* α-Zr in P63/mmc: SevenNet-0 (machine-learned potential) mean atomic volume 23.5 Å³ per atom [measured: volume 23.28 Å³/atom (diffraction)]
* trigonal CoMgK2H6 in P-3m1, under 5 GPa: PET-OMAD-S (machine-learned potential) mean atomic volume 11.6 Å³ per atom
* hexagonal ZnPt2La3Mg3 in P-62m: PET-OMat-S (machine-learned potential) mean atomic volume 24.3 Å³ per atom
* γ′-AlNi3 in Pm-3m, -1% equibiaxial strain in (001): PBEsol mean atomic volume 10.8 Å³ per atom
* monoclinic Ni2Ir2Ge3Si in Pm, +3% equibiaxial strain in (010): LDA mean atomic volume 14.1 Å³ per atom
* monoclinic C14H4S12 in P2_1: PET-MAD-S 1.6+D3(BJ) (machine-learned potential) mean atomic volume 15.7 Å³ per atom [measured: volume 16.21 Å³/atom (210 K, diffraction)]
* Zr4GeCdC2 in P-6m2: PET-MAD-S 1.6 (machine-learned potential) mean atomic volume 17.5 Å³ per atom
* tetragonal Fe2Sr2OSe2F2 in I4/mmm, ISPIN = 1: PBEsol mean atomic volume 15.1 Å³ per atom
* orthorhombic SrGe4Se4S in Immm: HSE06 mean atomic volume 23.5 Å³ per atom
* monoclinic Sc3Ga2N5 in C2/m, +2% equibiaxial strain in (010): PBEsol mean atomic volume 10.8 Å³ per atom
* CdSnTe2 in P4/mmm: LAK mean atomic volume 32.3 Å³ per atom
* monoclinic HgPbCaO2Cl2 in Cm: HSE06 mean atomic volume 21.1 Å³ per atom